* As2Se3 (C2/m, monoclinic), two-dimensional crystal, 1 monolayer: PBE+D3(BJ) mean distance to the closest neighbouring atom 2.524 angstrom, separation of the outermost nuclei along the surface normal 5.775 angstrom, unit-cell parameter a 3.735 angstrom, b lattice parameter 9.352 angstrom
* 4H-Ge(10-10) (P6_3/mmc, hexagonal), 13.9 Å layer with hydrogen surface passivation: PET-MAD-S 1.6+D3(BJ) (machine-learned potential) E_surf with the bulk solid and H2 molecules as reference states 0.489 J/m²
* PSbSe6Sr2, two-dimensional crystal: PET-MAD-S 1.6 (machine-learned potential) maximum phonon frequency at Γ (simulation cell) 433.0 cm⁻¹
* tetradymite-type Bi2Se2Te, two-dimensional crystal, 2 monolayers: HSE06@PBE conduction band minimum below the vacuum level 4.59 eV
* Ge2LaNi2 (I4/mmm, tetragonal): PBEsol mean density of states in a window of roughly ±0.2 eV centred on EF 0.792 states/eV per atom
* GeSi (P3m1, trigonal), Sb-on-Ge substitution (site 3 of 8), Sb doping level: 4.17%: PBEsol calculated widest DOS gap near the Fermi level EF 0.289 eV, calculated gap between the highest occupied and lowest unoccupied levels 0.000 eV [observed: Si0.5Ge0.5 (alloy, amorphous): optical gap 1.45 eV (film, hydrogenated a-Si,Ge:H, about 50 at.% Ge, glow discharge, Tauc plot)]
* FeSi-type CoGe(001), film thickness 6.9 Å: PBEsol mean distance to the closest neighbouring atom 2.335 angstrom, vertical distance between the film's topmost and bottommost nuclei 5.438 angstrom, smallest interatomic separation 2.299 angstrom
* Al3NPSb(010) (Cm, monoclinic), film thickness 3.6 Å: r²SCAN+D3(BJ) conduction band minimum below the vacuum level 3.63 eV
* phenacite-type Ge3N4, Al-on-Ge substitution, 1 in every 12 substituted: PBEsol (remark: doubtful) total spin moment ms of the cell 0.157 Bohr magnetons, maximum site-projected spin moment 0.141 Bohr magnetons
* Sn3Ge5S3Se5 (Pm): rev-vdW-DF2 calculated Eg^dir 0.741 eV
* chalcopyrite MgN2Si(110), film thickness 14.7 Å: HSE06@PBE calculated electronic band gap 4.06 eV [observed: bulk MgN2Si (wurtzite-type superstructure, orthorhombic, Pna21): band gap 5.6 eV (powder, X-ray absorption and emission spectroscopy)]
* scheelite-type BaO4W (I4_1/a, tetragonal): PBEsol (remark: doubtful: it includes the strain energy of another functional's geometry) E_f -2.65 eV atom⁻¹ [observed: formation enthalpy -402 kcal/mol (298 K)]
* In2SSe (R3m, rhombohedral), two-dimensional crystal, 1 monolayer: PET-OMat-S+D3(BJ) (machine-learned potential) energy of cleavage 0.30 J/m²
* cubic AlN (F-43m, cubic): PBEsol E_f -1.50 eV atom⁻¹ [observed: AlN (wurtzite, P63mc): formation enthalpy -318.4 kJ/mol (300 K)]
* 4H-I2Pb, two-dimensional crystal, 1 monolayer: PBE+D3(BJ) effective mass of electrons 0.27 m0
* Cd4Te5Zn (Imm2, orthorhombic): PET-MAD-S 1.6 (machine-learned potential) (remark: without LO-TO splitting) highest Γ-point phonon frequency 173 cm⁻¹